We ran LAK on CaO and found that its orientation-averaged shear modulus G is 81.6 GPa, its polycrystalline elastic modulus E is 198 GPa, its isotropic Poisson ratio ν is 0.214, its C$_{11}$ is 228 GPa, its C$_{12}$ is 59.5 GPa and its C$_{13}$ is 59.5 GPa. When CaO (Fm-3m) is measured, the shear modulus is 81 GPa (rock salt, 298 K, Hill average of single-crystal constants, ultrasonic pulse), the Young's modulus is 200 GPa (ceramic), the Poisson's ratio is 0.21 (polycrystal, 298 K), the C11 is 224 GPa (lime, single crystal, 298 K) and the C12 is 60 GPa.
When 3C-SiC is calculated with MS2, the orientation-averaged shear modulus G is 200 GPa, the polycrystalline elastic modulus E is 465 GPa, the isotropic Poisson ratio ν is 0.162, the C$_{11}$ is 413 GPa, the C$_{12}$ is 138 GPa and the C$_{13}$ is 138 GPa. Measurements on it find a shear modulus of 192 GPa (zinc blende (3C, beta), quoted earlier experiment), a Young's modulus of 480 GPa (β (3C), single crystal, whiskers, along whisker axis), a Poisson's ratio of 0.14 (3C (β)), a C11 of 390 GPa (cubic) and a C12 of 132 GPa (give or take 10).
We ran PBE+U on tetragonal Ni$_3$P and found that its orientation-averaged shear modulus G is 48.8 GPa, its polycrystalline elastic modulus E is 133 GPa, its isotropic Poisson ratio ν is 0.365, its C$_{11}$ is 228 GPa, its C$_{12}$ is 135 GPa and its C$_{13}$ is 129 GPa.
When cubic BaSnO$_3$ is calculated with r²SCAN+rVV10, the orientation-averaged shear modulus G is 106 GPa, the polycrystalline elastic modulus E is 261 GPa, the isotropic Poisson ratio ν is 0.235, the C$_{11}$ is 304 GPa, the C$_{12}$ is 93.7 GPa and the C$_{13}$ is 93.7 GPa. As measured, BaSnO3 (Pm-3m) has a shear modulus of 99.9 GPa (cubic, ceramic), a Young's modulus of 244 GPa (ceramic, 298 K, 95% dense) and a Poisson's ratio of 0.22 (cubic, ceramic, 298 K, about 95% dense, derived from measured E and G).
We ran r²SCAN0 on Ti$_3$SiC$_2$ (P6$_3$/mmc, #194) and found that its orientation-averaged shear modulus G is 165 GPa, its polycrystalline elastic modulus E is 394 GPa, its isotropic Poisson ratio ν is 0.191, its C$_{11}$ is 423 GPa, its C$_{12}$ is 107 GPa and its C$_{13}$ is 108 GPa. Experimentally, Ti3SiC2 (P63/mmc) has a shear modulus of 139 GPa, a Young's modulus of 320 GPa (312 MAX phase, ceramic, approximate) and a Poisson's ratio of 0.2 (298 K).
When rock-salt CaTe (Fm-3m) is calculated with vdW-DF-cx, the orientation-averaged shear modulus G is 25.9 GPa, the polycrystalline elastic modulus E is 63.7 GPa, the isotropic Poisson ratio ν is 0.232, the C$_{11}$ is 94.4 GPa, the C$_{12}$ is 12.2 GPa and the C$_{13}$ is 12.2 GPa.
When wurtzite AlN (P63mc) is calculated with rev-vdW-DF2, the orientation-averaged shear modulus G is 122 GPa, the polycrystalline elastic modulus E is 304 GPa, the isotropic Poisson ratio ν is 0.243, the C$_{11}$ is 380 GPa, the C$_{12}$ is 131 GPa and the C$_{13}$ is 99.5 GPa. In experiments on it, the shear modulus is 130.8 GPa, the Young's modulus is 345 GPa (bulk value), the Poisson's ratio is 0.25 (ceramic, hot-pressed), the C11 is 419 GPa (wurtzite, ultrasonics), the C12 is 149 GPa and the C13 is 100 GPa (wurtzite, 300 K).
We ran BEEF-vdW on B1 AgBr and found that its orientation-averaged shear modulus G is 8.38 GPa, its polycrystalline elastic modulus E is 23.2 GPa, its isotropic Poisson ratio ν is 0.384, its C$_{11}$ is 47.0 GPa, its C$_{12}$ is 26.4 GPa and its C$_{13}$ is 26.4 GPa. As measured, AgBr (Fm-3m) has a shear modulus of 8.7 GPa (treated as isotropic solid), a Young's modulus of 25.3 GPa, a Poisson's ratio of 0.398 (rock salt, 298 K, Hill average of single-crystal constants, ultrasonic pulse), a C11 of 56.3 GPa (bromyrite, single crystal, 299 K) and a C12 of 32.8 GPa (rock salt, single crystal).
When coloradoite (HgTe) is calculated with RPBE, the orientation-averaged shear modulus G is 12.5 GPa, the polycrystalline elastic modulus E is 32.7 GPa, the isotropic Poisson ratio ν is 0.308, the C$_{11}$ is 38.0 GPa, the C$_{12}$ is 23.6 GPa and the C$_{13}$ is 23.6 GPa. In experiments on HgTe (F-43m), the shear modulus is 14.6 GPa (290 K, Hill average from single-crystal stiffnesses), the Young's modulus is 39.4 GPa (290 K, Hill average from single-crystal stiffnesses), the Poisson's ratio is 0.344 (isotropic average of measured elastic constants), the C11 is 59.7 GPa and the C12 is 36.6 GPa (cubic).
When Ti2AlC MAX phase (P63/mmc) is calculated with rev-vdW-DF2, the orientation-averaged shear modulus G is 116 GPa, the polycrystalline elastic modulus E is 273 GPa, the isotropic Poisson ratio ν is 0.178, the C$_{11}$ is 308 GPa, the C$_{12}$ is 63.2 GPa and the C$_{13}$ is 63.3 GPa. In experiments on Ti2AlC (P63/mmc), the shear modulus is 118 GPa (polycrystal, ultrasonic speeds of sound), the Young's modulus is 277 GPa (polycrystal, ultrasonic speeds of sound) and the Poisson's ratio is 0.169 (300 K, resonant ultrasound spectroscopy).
We ran r2SCAN on GdFeO3 (Pnma) and found that its orientation-averaged shear modulus G is 84.7 GPa, its polycrystalline elastic modulus E is 221 GPa, its isotropic Poisson ratio ν is 0.306, its C$_{11}$ is 289 GPa, its C$_{12}$ is 145 GPa and its C$_{13}$ is 145 GPa.
We ran r2SCAN on Ca4LaO(BO3)3 (Cm) and found that its orientation-averaged shear modulus G is 41.3 GPa, its polycrystalline elastic modulus E is 109 GPa, its isotropic Poisson ratio ν is 0.322, its C$_{11}$ is 159 GPa, its C$_{12}$ is 68.9 GPa and its C$_{13}$ is 83.9 GPa.